Within r2SCAN+D3(BJ)-ATM, the (010) surface of TaVGe (space group Pnma) (3.4 Å film) is found to have a work function Φ of 4.08 eV.
CoPtO3 (space group #65) was studied in vdW-DF, where its magnetic moment per atom equals 0.38 μB/atom.
V substituting for Ta in AlB2-type TaB2 (space group P6/mmm) (1 in 8) was studied in HSE06 (remark: doubtful: it includes the strain energy of another functional's geometry), where its substitutional energy equals -0.11 eV.
a Ga3NPAs(100) slab (space group #44) (slab thickness = 5.5 Å) was studied in MGGAC, where its electron affinity (EA) equals 4.65 eV.
Within PBEsol, ordered ZrSn0.125Si0.375Ge0.5 (space group #8) is found to have a density of states N(E) averaged over approximately E_F ± 0.4 eV of 0.323 states/eV per atom and a mixing energy relative to Zr2SiGe and Zr2SnGe in the Pmc21 structure of 7.017 meV atom⁻¹.
a Pd2Sn(10-10) slab (space group #189) (slab thickness = 12.8 Å) was studied in r2SCAN, where its surface energy per unit area equals 1.34 J/m2.
The (010) surface of FrPbBi (space group Imm2) (14.3 Å film) was studied in r2SCAN, where its electron affinity (EA) equals 2.74 eV.
Within BEEF-vdW, a substitutional titanium impurity at the yttrium site (Ti(Y)) (next to 12 Si) in Y2PtSi3 (space group #191) (on 1 of 8 sublattice sites) is found to have a density of states N(E) averaged over approximately E_F ± 0.4 eV of 0.365 states/eV per atom.
A neutral Ta vacancy in TaPt4 (space group C2/m) (30-atom cell) was studied in r2SCAN, where its average outward displacement of the defect's nearest neighbors equals 0.003 angstrom and its maximum change in position of a host atom equals 0.078 angstrom.
Within HSE06, a neutral gallium antisite on the indium site (Ga(In)) (site 2 of 2) in ordered In0.5Ga0.5Sb (space group #160) (32-site supercell) is found to have a density of states N(E) averaged over approximately E_F ± 0.4 eV of 0.034 states/eV per atom.
The (100) surface of Pd2AuIn2 (space group P4/mbm) (11.1 Å film) was studied in r2SCAN, where its work function Φ equals 4.28 eV.
a Sr2PtZn(010) slab (space group #38) (slab thickness = 4.4 Å) was studied in r2SCAN, where its work function Φ equals 2.46 eV.
AgCuZnSnSe4 (space group I-4) was studied in r2SCANh (remark: doubtful), where its calculated largest gap near E_F equals 0.758 eV. Measurements on AgCuZnSnSe4 (alloy, I-4) find a band gap of 1.12 eV (film).
Ta2Pt3S2Se8 (space group #2) was studied in HSE06+D3(BJ), where its density of states N(E) averaged over approximately E_F ± 0.4 eV equals 0.221 states/eV per atom.
Within HSE12, a neutral Zr vacancy (next to 1 Bi and 11 Zr) in Zr8Bi (space group I4/mmm) (27-atom cell) is found to have a density of states N(E) averaged over approximately E_F ± 0.4 eV of 0.770 states/eV per atom.
an AgAl3(100) slab (space group #59) (slab thickness = 4.4 Å) was studied in r2SCAN (remark: doubtful), where its work function Φ equals 4.35 eV.
Within HSE06, an orthorhombic-I zirconium(IV) oxide(010) slab (slab thickness = 15.1 Å) is found to have a valence band maximum below the vacuum level of 8.12 eV.
A substitutional germanium impurity at the gallium site (Ge(Ga)) in RuIr6Ga (space group #123) (on 1 of 4 sublattice sites) was studied in r2SCAN+SOC, where its density of states N(E) averaged over approximately E_F ± 0.4 eV equals 0.675 states/eV per atom.
Mg3Ge2 (space group #96) was studied in MACE-MPA-0 (machine-learned potential) (remark: doubtful: it relaxed to a cell whose proportions differ from the given one's by over 8%), where its cell volume per atom equals 20.5 Å^3/atom.
Within HSE06, a WC-type ZrSe(11-20) slab (slab thickness = 10.6 Å) (remark: doubtful: it includes the strain energy of another functional's geometry) is found to have a surface energy per unit area of 1.59 J/m2.
Within HSE06, the (100) surface of Ti3InN (space group C2/m) (4.4 Å film) (remark: doubtful: it includes the strain energy of another functional's geometry) is found to have a surface energy per unit area of 1.65 J/m2.
Within PBEsol, the (100) surface of WRu3 (space group I4/mmm) (3.8 Å film) is found to have a work function Φ of 4.69 eV.
The (110) surface of pyrite-type PbO2 (space group Pa-3) (7.6 Å film) was studied in HSE06, where its valence band maximum below the vacuum level equals 7.96 eV.
a Ti3Rh2Pd(110) slab (space group #123) (slab thickness = 4.1 Å) was studied in PBEsol, where its density of states N(E) averaged over approximately E_F ± 0.2 eV equals 1.205 states/eV per atom.
wurtzite indium monoantimonide was studied in r2SCAN, where its shear modulus (VRH average) equals 21.81 GPa, its VRH Young's modulus equals 55.89 GPa, its single-crystal elastic constant C11 equals 74.70 GPa, its single-crystal elastic constant C12 equals 31.00 GPa, its single-crystal elastic constant C13 equals 21.23 GPa and its single-crystal elastic constant C33 equals 87.57 GPa. As measured, InSb (F-43m) has a shear modulus of 23 GPa (isotropic average). As measured, InSb (zincblende, F-43m) has a Young's modulus of 61.9 GPa (isotropic polycrystal average).
Within PBEsol, a Zr2FeIn(110) slab (space group #123) (slab thickness = 8.9 Å) is found to have a surface energy per unit area of 1.50 J/m2.
Within PBEsol0, In6AlPAs6 (space group #44) is found to have a calculated largest gap near E_F of 1.390 eV and a calculated energy gap between occupied and unoccupied states of 1.390 eV.
Neutral carbon at an interstitial site (C(i)) in skutterudite LaPt4Ge12 (34-site supercell) was studied in OFR2, where its density of states N(E) averaged over approximately E_F ± 0.4 eV equals 0.382 states/eV per atom.
Within LDA, a sheet of MgGeF4 (space group P1) (1 layer) is found to have an average electron effective mass of 2.11 m_e.
Within HISS, a Cd2HgS2Te(100) slab (space group #44) (slab thickness = 12.9 Å) is found to have a calculated VBM–CBM gap of 2.23 eV.
Within PET-OMat-S+D3(BJ) (machine-learned potential), a substitutional cadmium impurity at the indium site (Cd(In)) in delafossite silver indium oxide (on 1 of 7 sublattice sites) is found to have a substitutional energy of 2.21 eV.
MgZr3C2 (space group #194) was studied in r2SCAN+D3(BJ)-ATM, where its density of states N(E) averaged over approximately E_F ± 0.4 eV equals 0.515 states/eV per atom.